Calculated properties

Measurements on AgGaO2 (3-layer polytype, R-3m) find a highest zone-centre phonon of 674 cm⁻¹ (powder, Raman). silver gallate (AgGaO2) in P3m1, trigonal was studied in GGA-PBEsol (remark: without LO-TO splitting), where its top zone-centre optical mode equals 718 cm⁻¹. PdNiGe in Pmn21, orthorhombic was studied in GGA-PBEsol (remark: without LO-TO splitting), where its top zone-centre optical mode equals 260 cm⁻¹. Pt2GeSi in Pmn21, orthorhombic was studied in PET-OMat-S (machine-learned potential) (remark: without LO-TO splitting), where its top zone-centre optical mode equals 385 cm⁻¹. Ag5In3 in P-3m1, trigonal was studied in PET-OMat-S (machine-learned potential) (remark: without LO-TO splitting), where its top zone-centre optical mode equals 153 cm⁻¹. In the lab, Sb2SeTe2 (rhombohedral tetradymite-type, R-3m) shows a highest zone-centre phonon of 168 cm⁻¹ (300 K, polarised micro-Raman). Within PET-MAD-S 1.6+D3(BJ) (machine-learned potential), Sb2SeTe2 in C2/m, monoclinic (remark: without LO-TO splitting) is found to have a top zone-centre optical mode of 191 cm⁻¹. Within SevenNet-l3i5 (machine-learned potential), TiWAl4 in Amm2, orthorhombic (remark: without LO-TO splitting) is found to have a top zone-centre optical mode of 361 cm⁻¹. Within SevenNet-l3i5+D3(BJ) (machine-learned potential), YSc2In3N6 in C2/m, monoclinic (remark: without LO-TO splitting) is found to have a top zone-centre optical mode of 589 cm⁻¹. Al4PAsSb2 in Cm was studied in MACE-MPA-0 (machine-learned potential) (remark: without LO-TO splitting), where its top zone-centre optical mode equals 394 cm⁻¹. Within PET-OMat-S (machine-learned potential), PdNiIn3 in P3m1, trigonal (remark: without LO-TO splitting) is found to have a top zone-centre optical mode of 195 cm⁻¹. Al2PAs in R3m, rhombohedral was studied in GGA-PBEsol (remark: without LO-TO splitting), where its top zone-centre optical mode equals 417 cm⁻¹. MoSeTe in R3m, rhombohedral was studied in LDA (remark: without LO-TO splitting), where its top zone-centre optical mode equals 323 cm⁻¹. Within GGA-PBEsol, Ti2SnN3Br in P4/mmm, tetragonal (remark: without LO-TO splitting) is found to have a top zone-centre optical mode of 522 cm⁻¹.